DFT results

At the DFT-PBEsol level, cubic perovskite LaAlO3 (on the lattice of YAlO3) shows a calculated band gap Eg of 3.52 eV. When unstrained LaAlO3 (R-3c) is measured, the band gap is 5.6 eV (single crystal, optical measurement).
At the DFT-PBEsol level, thallium indium phosphide (TlInP2) (space group #123) shows a calculated band gap Eg of 0.00 eV.